Comparing methods with experiment: volume

### AuSe (C2/m)
| source | value | notes |
|---|---|---|
| LDA | 21.01 Å³/atom | calculated |
| GGA-PBE | 28.3 Å³/atom | calculated |
| r²SCAN | 25.05 Å³/atom | calculated |
| HSE06+D3 | 22.21 Å³/atom | calculated |
| HSEsol | 23.91 Å³/atom | calculated |
| PBE0 | 27.7 Å³/atom | calculated |
| OFR2 | 23.53 Å³/atom | calculated |
| GGA-PBEsol | 22.22 Å³/atom | calculated |
| measured | 23.02 Å³/atom | diffraction |

### orthorhombic CrVO4 (Cmcm)
| source | value | notes |
|---|---|---|
| GGA-PBEsol | 11.37 Å³/atom | calculated |
| HSE | 11.51 Å³/atom | calculated |
| r2SCAN+U | 11.51 Å³/atom | calculated |
| GGA-PBE | 11.87 Å³/atom | calculated |
| LDA | 10.91 Å³/atom | calculated |
| r²SCAN | 11.44 Å³/atom | calculated |
| PBE+U | 12.29 Å³/atom | calculated |
| PET-OMat-S (machine-learned potential) | 12.25 Å³/atom | calculated |
| measured | 11.38 Å³/atom | diffraction |

### Au3In (Pmmn)
| source | value | notes |
|---|---|---|
| r2SCAN+SOC | 18.23 Å³/atom | calculated |
| HSE | 18.42 Å³/atom | calculated |
| r²SCAN | 18.4 Å³/atom | calculated |
| GGA-PBEsol | 17.9 Å³/atom | calculated |
| SevenNet-0 (machine-learned potential) | 19.02 Å³/atom | calculated |
| GGA-PBE | 19.04 Å³/atom | calculated |
| PET-OMAD-S (machine-learned potential) | 17.85 Å³/atom | calculated |
| LDA | 17.55 Å³/atom | calculated |
| measured | 17.98 Å³/atom | diffraction |

### KAlP2O7 (P21/c)
| source | value | notes |
|---|---|---|
| r2SCAN+rVV10 | 12.24 Å³/atom | calculated |
| r²SCAN | 12.44 Å³/atom | calculated |
| measured | 12.34 Å³/atom | diffraction |

### Cs2ZnBr4 (Pnma)
| source | value | notes |
|---|---|---|
| HSEsol | 37.62 Å³/atom | calculated |
| r2SCAN+rVV10 | 36.75 Å³/atom | calculated |
| r²SCAN | 38.59 Å³/atom | calculated |
| GGA-PBE | 41.28 Å³/atom | calculated |
| PET-MAD-S 1.6 (machine-learned potential) | 38.34 Å³/atom | calculated |
| measured | 38.24 Å³/atom | diffraction |

### C6H6O8N4 (P-1)
| source | value | notes |
|---|---|---|
| r2SCAN+rVV10 | 8.6 Å³/atom | calculated |
| measured | 9.03 Å³/atom | 200 K, diffraction |

### C4H5N3O2 (P21/c)
| source | value | notes |
|---|---|---|
| r2SCAN+rVV10 | 9.48 Å³/atom | calculated |
| measured | 10.38 Å³/atom | 293 K, diffraction |
| measured | 10.30 Å³/atom | 294 K, diffraction |

### Pd6P (P21/c)
| source | value | notes |
|---|---|---|
| r²SCAN | 15.02 Å³/atom | calculated |
| measured | 14.72 Å³/atom | diffraction |

### C12H16CdN2O8 (C2/m)
| source | value | notes |
|---|---|---|
| r2SCAN+rVV10 | 9.31 Å³/atom | calculated |
| r2SCAN+D3(BJ)-ATM | 9.489 Å³/atom | calculated |
| HSE06+D3(BJ) | 9.649 Å³/atom | calculated |
| rVV10 | 9.58 Å³/atom | calculated |
| r2SCAN+D3(BJ) | 9.409 Å³/atom | calculated |
| measured | 9.86 Å³/atom | 293 K, diffraction |

### Cs2TlMoF6 (Fm-3m)
| source | value | notes |
|---|---|---|
| r²SCAN | 20.78 Å³/atom | calculated |
| PET-OMat-S (machine-learned potential) | 22.1 Å³/atom | calculated |
| r2SCAN+U | 20.9 Å³/atom | calculated |
| GGA-PBE | 21.85 Å³/atom | calculated |
| MACE-MPA-0 (machine-learned potential) | 22.71 Å³/atom | calculated |
| measured | 20.72 Å³/atom | diffraction |

### EuB6 (Pm-3m)
| source | value | notes |
|---|---|---|
| vdW-DF2 | 10.5 Å³/atom | calculated |
| LAK | 10.39 Å³/atom | calculated |
| HSE | 10.34 Å³/atom | calculated |
| r²SCAN | 10.23 Å³/atom | calculated |
| PBE+D3 | 10 Å³/atom | calculated |
| r2SCANh | 10.29 Å³/atom | calculated |
| LDA | 9.76 Å³/atom | calculated |
| PBE0 | 10.34 Å³/atom | calculated |
| measured | 10.51 Å³/atom | diffraction |

### C8H12FeKN8 (C2/c)
| source | value | notes |
|---|---|---|
| r2SCAN+rVV10 | 11.02 Å³/atom | calculated |
| measured | 11.71 Å³/atom | 193 K, diffraction |